Computed values

[r²SCAN] Pb5SSe2Te2 (R3m, rhombohedral): atomic volume = 30.9 Å3/atom
[PBEsol] TiTaMo2 (Fm-3m, cubic): ΔE_f = -0.12 eV atom⁻¹
[HLE17] Mg2ZnO3 (Cc, monoclinic): calculated band gap = 3.84 eV
[optPBE-vdW] La2Pd2PAsO2 (P4mm, tetragonal): electronic DOS in a window of about ±0.2 eV centered on the Fermi energy = 0.414 states/eV per atom
[r²SCAN] Hf2GaC (R-3m, rhombohedral), +1.5% uniaxial strain along [11-20]: lowest optical-branch frequency at the BZ center (negative for an imaginary mode) = 117.3 cm⁻¹
[WC] LaCu4In (F-43m) (remark: doubtful: the gap is so narrow that the bands may be crossed or inverted): calculated lowest direct band-gap energy E_dir = 0.566 eV
[LDA] orthorhombic CoSe2: atomic volume = 16.0 Å3/atom [observed: CoSe2 (Pa-3): volume = 16.76 Å³/atom (diffraction)]
[r2SCAN+D3(BJ)] Ta4AuC2S (P-6m2, hexagonal): calculated band gap = 0.00 eV
[PET-OMat-S (machine-learned potential)] CaNiSn (P4/nmm, tetragonal): bulk modulus K = 54 GPa
[B1WC] InAl5AsSb5 (P3m1, trigonal), at 1.5 GPa: calculated band gap = 1.42 eV
[TASK] Ti6HfNb2In3 (Cmmm, orthorhombic), +1.2% biaxial strain in the (001) plane: calculated band gap = 0.00 eV
[PBEsol] InAsS3Se (P1, triclinic): ΔE_f = -0.19 eV atom⁻¹
[HSE06] Rb2HgSe (Fm-3m, cubic): atomic volume = 36.4 Å3/atom
[PBEsol] LiTaOsPb (F-43m, cubic): direction-averaged hole mass m_h (harmonic mean) = 0.479 m_0, G_VRH = 64.66 GPa, Young's modulus (Voigt–Reuss–Hill average) = 172.7 GPa, second-order elastic constant C11 = 233.4 GPa, second-order elastic constant C12 = 145.5 GPa
[PET-OMAD-S (machine-learned potential)] CO2 (P4_32_12, tetragonal) (remark: without LO-TO splitting): highest-frequency Γ mode without LO–TO splitting = 1238 cm⁻¹ [observed: CO2 (alpha-CO2 (cubic), Pa-3): highest zone-centre phonon = 2344 cm⁻¹ (film, 65 K, infrared transmission spectroscopy)]
[PBEsol] CsRbAuCl (R3m, rhombohedral): ε(0) = 6.3
[N12] CaZnSi (I4_1md, tetragonal): electronic DOS in a window of about ±0.2 eV centered on the Fermi energy = 0.484 states/eV per atom
[SevenNet-l3i5 (machine-learned potential)] Pb4SnS3Se2 (Imm2, orthorhombic), -3% biaxial strain in the (100) plane, other dimensions held: strain energy per atom = 19.06 meV per atom, average in-plane stress (σ_xx + σ_yy)/2 (tensile > 0) = -3.942 GPa
[r²SCAN] NiW3B4 (Cm, monoclinic), +1.8% shear strain between [100] and [010]: electronic DOS in a window of about ±0.2 eV centered on the Fermi energy = 0.338 states/eV per atom, strain energy per atom = 1.931 meV per atom, shear stress component = 3.429 GPa
[r2SCAN+D3(BJ)] HfSn2S5Se (Cm, monoclinic), -1.5% uniaxial strain along [001]: strain energy per atom = 0.498 meV per atom, axial stress under uniaxial loading (tensile positive) = -0.475 GPa
[PET-OMAD-S (machine-learned potential)] PbB2Se2S2 (C2): ΔE_f = -0.36 eV atom⁻¹
[MACE-MPA-0 (machine-learned potential)] YNbO4 (I4_1/amd, tetragonal): atomic volume = 15.2 Å3/atom [observed: YNbO4 (C2/c): volume = 12.22 Å³/atom (diffraction)]
[PBEsol] CdZn3Se4 (P-4m2, tetragonal), -0.75% biaxial strain in the (110) plane: strain energy per atom = 0.583 meV per atom, average in-plane stress (σ_xx + σ_yy)/2 (tensile > 0) = -0.529 GPa
[HSE03] HfZr2 (P6/mmm, hexagonal), -1.5% biaxial strain in the (0001) plane: lowest optical-branch frequency at the BZ center (negative for an imaginary mode) = 113.6 cm⁻¹